TPSS gives Ti2TaSb (space group P4/mmm, No. 123) (on the lattice of Ti2TaBi) a density of electronic states g(E) within roughly 0.2 eV on either side of the Fermi level of 0.760 states/eV per atom and an average electron speed at the Fermi level of 3.232 10⁵ m/s.
GGA-PBEsol gives WRu4Al3 (space group I4/mmm) (-2.25% uniaxial strain along [100], other dimensions held) a density of electronic states g(E) within roughly 0.2 eV on either side of the Fermi level of 0.323 states/eV per atom and a stress along the uniaxial loading direction (positive for tension) of -10.36 GPa.
HISS+SOC gives LaPt5P (space group P4/mmm) a density of electronic states g(E) within roughly 0.2 eV on either side of the Fermi level of 0.302 states/eV per atom.
GGA-PBEsol predicts that TiRu5 (space group Cmmm, No. 65) has a density of electronic states g(E) within roughly 0.2 eV on either side of the Fermi level of 1.056 states/eV per atom.
N12-SX gives VNb (space group Cmmm, No. 65) a density of electronic states g(E) within roughly 0.2 eV on either side of the Fermi level of 1.100 states/eV per atom and an average electron speed at the Fermi level of 5.920 10⁵ m/s.
r²SCAN gives NbTiSi (space group I4/mmm, No. 139) (on the lattice of ZrTiSi) a density of electronic states g(E) within roughly 0.2 eV on either side of the Fermi level of 0.691 states/eV per atom.
AM05 gives L12 NbIr3 (+2.25% biaxial strain in the (001) plane) a density of electronic states g(E) within roughly 0.2 eV on either side of the Fermi level of 0.435 states/eV per atom, an average electron speed at the Fermi level of 5.728 10⁵ m/s, an energy relative to the unstrained structure of 26.49 meV/atom and a mean in-plane stress σ∥ (positive = tensile) of 12.52 GPa.
HSE predicts that WCu (space group Pmmn, No. 59) has a density of electronic states g(E) within roughly 0.2 eV on either side of the Fermi level of 0.306 states/eV per atom and an average electron speed at the Fermi level of 7.051 10⁵ m/s.
optB88-vdW gives InGa4PBi4 (space group R3m, No. 160) a density of electronic states g(E) within roughly 0.2 eV on either side of the Fermi level of 0.147 states/eV per atom.
HSE predicts that PbGe3Si (space group Imm2, No. 44) (+3% uniaxial strain along [010], other dimensions held) has a density of electronic states g(E) within roughly 0.2 eV on either side of the Fermi level of 0.036 states/eV per atom, an energy relative to the unstrained structure of 8.183 meV/atom and a stress along the uniaxial loading direction (positive for tension) of 3.272 GPa.
r²SCAN gives HfRh2Cu (space group Fm-3m) a density of electronic states g(E) within roughly 0.2 eV on either side of the Fermi level of 0.771 states/eV per atom, an average electron speed at the Fermi level of 3.241 10⁵ m/s, a polarization-averaged intraband plasma energy of 4.574 eV and a bulk resistivity × MFP, directional mean of 10.49 10⁻¹⁶ Ω m².
r2SCAN+SOC gives IrAg7 (space group Fm-3m, No. 225) (+3% biaxial strain in the (001) plane, other dimensions held) a density of electronic states g(E) within roughly 0.2 eV on either side of the Fermi level of 0.415 states/eV per atom, an energy relative to the unstrained structure of 22.44 meV/atom and a mean in-plane stress σ∥ (positive = tensile) of 6.582 GPa.
Experiment gives unstrained Mn2AlB2 (Cmmm) an ordered moment of 0.71 μB (for Mn, 1.6 K, neutron powder diffraction). r²SCAN gives Mn2AlB2 MAB phase (-2% uniaxial strain along [100]) a density of electronic states g(E) within roughly 0.2 eV on either side of the Fermi level of 0.309 states/eV per atom, a spin polarization P close to the Fermi level of 71.57 %, a maximum local spin moment of 0.542 μB, an energy relative to the unstrained structure of 4.378 meV/atom and a stress along the uniaxial loading direction (positive for tension) of -8.239 GPa.
TASK predicts that Cd3Sn2SeTe4 (space group I4mm, No. 107) has a density of electronic states g(E) within roughly 0.2 eV on either side of the Fermi level of 0.105 states/eV per atom.
r²SCAN gives 1T-TaS2 (+2.4% biaxial strain in the (0001) plane) a density of electronic states g(E) within roughly 0.2 eV on either side of the Fermi level of 0.624 states/eV per atom and an average electron speed at the Fermi level of 4.536 10⁵ m/s.
AM05 predicts that LiPdGa2 (space group Fm-3m, No. 225) has a density of electronic states g(E) within roughly 0.2 eV on either side of the Fermi level of 0.225 states/eV per atom and an average electron speed at the Fermi level of 10.68 10⁵ m/s.
r2SCAN+D3(BJ) predicts that TaSnS2Se2 (space group P3m1) has a density of electronic states g(E) within roughly 0.2 eV on either side of the Fermi level of 0.488 states/eV per atom.
r²SCAN gives A15 V3Ga (space group Pm-3n, No. 223) a density of electronic states g(E) within roughly 0.2 eV on either side of the Fermi level of 1.702 states/eV per atom.
HSE gives Ti2PdNi3Al2 (space group P-4m2, No. 115) a density of electronic states g(E) within roughly 0.2 eV on either side of the Fermi level of 0.585 states/eV per atom.
r2SCAN+rVV10 gives TaZnAl2 (space group I-4m2) a density of electronic states g(E) within roughly 0.2 eV on either side of the Fermi level of 0.315 states/eV per atom and an average electron speed at the Fermi level of 6.015 10⁵ m/s.
optB86b-vdW predicts that HfTaCSb (space group P-6m2, No. 187) has a density of electronic states g(E) within roughly 0.2 eV on either side of the Fermi level of 0.359 states/eV per atom.
OFR2 gives LaIrSiO (space group P4/nmm, No. 129) a density of electronic states g(E) within roughly 0.2 eV on either side of the Fermi level of 0.166 states/eV per atom.
optB88-vdW gives TaNb2RuN4 (space group Pmm2, No. 25) a density of electronic states g(E) within roughly 0.2 eV on either side of the Fermi level of 0.321 states/eV per atom.
As measured, unstrained Fe3Pt (Pm-3m) has an ordered moment of 2.7 μB (for Fe). GGA-PBEsol predicts that L12 Fe3Pt (space group Pm-3m) (+3% biaxial strain in the (111) plane, other dimensions held) has a density of electronic states g(E) within roughly 0.2 eV on either side of the Fermi level of 1.129 states/eV per atom, an average electron speed at the Fermi level of 3.007 10⁵ m/s, a spin polarization P close to the Fermi level of -59.92 %, a maximum local spin moment of 2.774 μB, an energy relative to the unstrained structure of 26.80 meV/atom and a mean in-plane stress σ∥ (positive = tensile) of 10.77 GPa.